Calculated properties

ScNi5 [P6/mmm, #191]
functional: PBE
E_form: -0.29 eV atom⁻¹

B2CN [P-4m2]
functional: r2SCAN
E_form: -0.41 eV atom⁻¹

Ca2BiH [I-42d, #122], no spin
functional: PBE
E_form: -0.59 eV atom⁻¹

SrMnSn [P4/nmm, #129]
functional: r2SCAN
E_form: -0.54 eV atom⁻¹

Ti3TaC4 [I4/mmm, #139]
functional: PBE
E_form: -0.83 eV atom⁻¹

Ta2BeB6 [P6mm, #183]
functional: r2SCAN
E_form: -0.45 eV atom⁻¹

K2AlF5 (dipotassium pentafluoroaluminate) [P4/mmm, #123]
functional: r2SCAN
E_form: -3.52 eV atom⁻¹

CaPbTc2O6 [Pmn21, #31]
functional: r2SCAN
E_form: -1.95 eV atom⁻¹

KSb(PO4)2 [R-3m, #166]
functional: r2SCAN
E_form: -2.08 eV atom⁻¹

Cs2BiClF4 [Amm2, #38]
functional: r2SCAN
E_form: -2.62 eV atom⁻¹

NbWCl6 [C2]
functional: r²SCAN+U+rVV10
E_form: -1.26 eV atom⁻¹

YNiSn [Pnma, #62]
functional: r2SCAN
E_form: -0.71 eV atom⁻¹

Tl3W2Cl9 [R3m, #160]
functional: r²SCAN+U
E_form: -1.14 eV atom⁻¹

RbCuCl3 (rubidium copper trichloride) [Pbcn, #60]
functional: r2SCAN
E_form: -1.38 eV atom⁻¹

SmVO4 (samarium orthovanadate) [P6222, #180]
functional: r2SCAN
E_form: -3.17 eV atom⁻¹

PtZn2In [Cmcm, #63]
functional: r2SCAN
E_form: -0.37 eV atom⁻¹

ScMgH5 [P4/mmm, #123]
functional: r2SCAN
E_form: -0.38 eV atom⁻¹

Ag2YBiS4 [Imma, #74]
functional: r2SCAN
E_form: -0.91 eV atom⁻¹

double perovskite Ca2AlTaO6
functional: r2SCAN
E_form: -3.37 eV atom⁻¹

monoclinic dicopper tin trisulfide
functional: r²SCAN+rVV10
E_form: -0.43 eV atom⁻¹
experimental value: formation enthalpy = -263.8 kJ/mol (powder, measured enthalpy of 2CuS + SnS reaction)

LiAuGeO4 [C2/c, #15]
functional: r2SCAN
E_form: -1.32 eV atom⁻¹

GeN2H2 [Fdd2]
functional: r2SCAN
E_form: -0.25 eV atom⁻¹

Rb2CrO4 [Pnma]
functional: r2SCAN
E_form: -2.15 eV atom⁻¹
experimental value: formation enthalpy = -338 kcal/mol (298 K)

NaSbF6 (sodium antimony hexafluoride) [Fm-3m, #225]
functional: PBE
E_form: -2.50 eV atom⁻¹
experimental value: formation enthalpy = -2060 kJ/mol, or -2.669 eV/atom (298 K)

ScTi3N5 [Cm]
functional: r2SCAN
E_form: -1.73 eV atom⁻¹

L21 Au2ZrIn
functional: PBE
E_form: -0.47 eV atom⁻¹

Lu2O2S (lutetium oxysulphide) [P-3m1, #164]
functional: HSE06
E_form: -3.30 eV atom⁻¹

Na2ThGe2O7 [C2/c, #15]
functional: r2SCAN
E_form: -2.43 eV atom⁻¹

LiPbF3 [Imma, #74]
functional: PBE
E_form: -2.56 eV atom⁻¹

CuCo(CN)2 [Cc, #9]
functional: r2SCAN
E_form: 0.38 eV atom⁻¹

ordered Rb0.5Li0.5AlSe2 [Cc, #9]
functional: PBE0
E_form: -1.24 eV atom⁻¹

Y2Fe3Co14 [R-3m, #166]
functional: r2SCAN
E_form: -0.08 eV atom⁻¹